[EAM (force field)] CoCuAl₂ (No. 65): mean atomic volume = 16.5 Å³ per atom
[PBEsol] MgZn₂CdO₄ (No. 6): mean atomic volume = 12.9 Å³ per atom
[PBE] CoAg2Al (P3m1), spins alternating (10-10) planes: mean atomic volume = 15.3 Å³ per atom
[r2SCAN] Ti₂TaNbRu₄ (No. 47): mean atomic volume = 15.0 Å³ per atom
[r2SCAN+D3(BJ)] ordered Sb₂Se₀.₅Te₂.₅ (No. 8), P = 3 GPa: mean atomic volume = 29.1 Å³ per atom
[SevenNet-l3i5 (machine-learned potential)] RuNiAl₃ (No. 107), -2% biaxial strain parallel to (110): mean atomic volume = 13.1 Å³ per atom
[PBE] corundum-type In2O3 (R-3c), +0.5% biaxial strain in the (10-10) plane: mean atomic volume = 13.3 Å³ per atom; vs experiment: unstrained In2O3 (R-3c): volume = 12.61 Å³/atom (diffraction)
[PBE+D3(BJ)] LiCaMg2 (P4/mmm), +2.4% biaxial strain in the (001) plane: mean atomic volume = 25.1 Å³ per atom
[BLYP] InCuH₂O₂ (No. 115), P = 8 GPa: mean atomic volume = 10.7 Å³ per atom
[PBEsol] Mg₂TiSnO₆ (No. 146), -1.2% biaxial strain parallel to (10-10): mean atomic volume = 10.6 Å³ per atom
[PBEsol] In6AlPAs6 (Cm), -1% biaxial strain in the (010) plane: mean atomic volume = 26.6 Å³ per atom
[GFN1-xTB (tight binding)] Ga₇N₂P₅ (No. 160), +1% biaxial strain parallel to (0001): mean atomic volume = 20.2 Å³ per atom
[vdW-DF-C09] Ru5Ir (R32), -1% uniaxial strain along [11-20]: mean atomic volume = 13.5 Å³ per atom
[PET-MAD-S 1.6 (machine-learned potential)] InGa₂P₃ (No. 44): mean atomic volume = 21.9 Å³ per atom
[PET-OMat-S (machine-learned potential)] Nb₄CrCN₄ (No. 160): mean atomic volume = 10.7 Å³ per atom
[MACE-MPA-0 (machine-learned potential)] InAl₅N₆ (No. 8): mean atomic volume = 11.4 Å³ per atom
[PBE] Ti3C2Sn MAX phase (P63/mmc): mean atomic volume = 13.4 Å³ per atom
[PBE] L12 PtNi₃, P = 2 GPa: mean atomic volume = 12.1 Å³ per atom
[TPSS] B1 indium nitride, P = 3 GPa: mean atomic volume = 12.7 Å³ per atom; vs experiment: InN (P63mc) at ambient pressure: volume = 15.39 Å³/atom (diffraction)
[PBE+D3(BJ)] LiLaTiO₄ (No. 129), -0.75% biaxial strain parallel to (001): mean atomic volume = 12.1 Å³ per atom; vs experiment: unstrained LiLaTiO4 (P4/nmm): volume = 12.28 Å³/atom (diffraction)
[PBEsol] Na₂Ba₂H₃F₃ (No. 115), P = 6 GPa: mean atomic volume = 13.3 Å³ per atom
[LDA] Ru₂Rh (No. 15), +2.4% uniaxial deformation along [001]: mean atomic volume = 13.2 Å³ per atom
[LDA] Sr₂HfZrO₆ (No. 38): mean atomic volume = 13.7 Å³ per atom
[PBEsol] Ta₅NbC₆ (No. 12), +1.6% uniaxial deformation along [100]: mean atomic volume = 11.0 Å³ per atom